Simulation summary

With PET-MAD-S 1.6 (machine-learned potential), we obtain for Al2 As2 In1 P1 (space group Imm2) (+1.2% equibiaxial strain in (010)) an atomic volume of 24.2 Å^3/atom.
With SevenNet-0+D3(BJ) (machine-learned potential), we obtain for As1 Bi5 Se3 Te3 (space group P3m1) (+2% equibiaxial strain in (0001)) an atomic volume of 30.5 Å^3/atom.
Calculations on Pt2ZnCoO4 (space group P2/m) with PET-MAD-S 1.6 (machine-learned potential) yield an atomic volume of 10.7 Å^3/atom.
Calculations on Ge1 O8 Si3 (space group P-4) (+0.8% equibiaxial strain in (001)) with rigid-ion Morse (force field) (remark: doubtful) yield an atomic volume of 18.0 Å^3/atom.
Calculations on Ge2 N2 O1 (space group Cmc2$_{1}$) (-3.6% equibiaxial strain in (100)) with SevenNet-l3i5 (machine-learned potential) yield an atomic volume of 13.4 Å^3/atom. Experimentally, unstrained Ge2 N2 O1 (Cmc21) has a volume of 13.68 Å³/atom (diffraction).
Calculations on Ge2 N8 Si1 Sn3 (space group Pm) (uniaxial strain ∥ [100]: -1.5%) with GGA-PBE yield an atomic volume of 14.1 Å^3/atom.
With GGA-PBE, we obtain for pyrite iron disulfide (space group Pa-3) an atomic volume of 13.2 Å^3/atom. As measured, FeS2 (Pa-3) has a volume of 13.24 Å³/atom (diffraction).
With r²SCAN, we obtain for Sr2PbTiO6 (space group I4/m) an atomic volume of 13.2 Å^3/atom.
With PET-OMat-S+D3(BJ) (machine-learned potential), we obtain for Al1 Ga3 N4 (space group P3m1) an atomic volume of 11.2 Å^3/atom.
Calculations on Ge3 S2 Se1 (space group I4/mmm) with r²SCAN yield an atomic volume of 20.5 Å^3/atom.
Calculations on InGa2AlSe4 (space group P3m1) (-2% biaxial strain in the (0001) plane) with PET-MAD-S 1.6+D3(BJ) (machine-learned potential) yield an atomic volume of 24.9 Å^3/atom.
With GGA-PBE, we obtain for MgSiAs$_{2}$ (magnesium silicon arsenide) (space group Pna2$_{1}$) an atomic volume of 24.1 Å^3/atom.
With PBE+D3, we obtain for delta′-LiAl3 (space group Pm-3m) (+1.5% uniaxial strain along [111]) an atomic volume of 15.9 Å^3/atom.
Calculations on Cd2 Mn1 Se1 Te2 (space group Imm2) (-2% equibiaxial strain in (001)) with GGA-PBEsol yield an atomic volume of 30.4 Å^3/atom.
With TPSS, we obtain for Au1 Sn2 (space group I4/mmm) an atomic volume of 23.4 Å^3/atom. Measurements on Au1 Sn2 (Pbca) find a volume of 23.88 Å³/atom (diffraction).
Calculations on Ag1 Be1 Li1 S2 (space group I-4m2) with GGA-PBEsol yield an atomic volume of 14.9 Å^3/atom.
Calculations on Hf1 S1 Se1 (space group P3m1) (ordered, space group P3m1, 50% unlike pairs) with optB88-vdW yield an atomic volume of 23.6 Å^3/atom.
Calculations on PbGeC2 (space group P-4m2) (-2% uniaxial strain along [110]) with GGA-PBE yield an atomic volume of 15.4 Å^3/atom.
With GGA-PBEsol, we obtain for PbRuSb2 (space group R3m) (at 4 GPa) an atomic volume of 23.7 Å^3/atom.
Calculations on O3 Pb1 Ru1 Se1 (space group Amm2) with GGA-PBEsol yield an atomic volume of 15.6 Å^3/atom.
Calculations on Ga2AlPAs2 (space group P3m1) (-1% biaxial strain in the (0001) plane) with GFN1-xTB (tight binding) yield an atomic volume of 22.4 Å^3/atom.
With MACE-MPA-0 (machine-learned potential), we obtain for CuNi3 (space group Pm-3m) (at 4 GPa) an atomic volume of 11.0 Å^3/atom.
With PET-OMat-S (machine-learned potential), we obtain for B2 iron rhodium an atomic volume of 13.5 Å^3/atom. In experiments on it, the volume is 13.41 Å³/atom (diffraction).
With GGA-PBEsol, we obtain for Al2 Cu1 (space group Fm-3m) (under 20 GPa) an atomic volume of 13.7 Å^3/atom. Experimentally, Al2 Cu1 (I4/mcm) at ambient pressure has a volume of 14.96 Å³/atom (diffraction).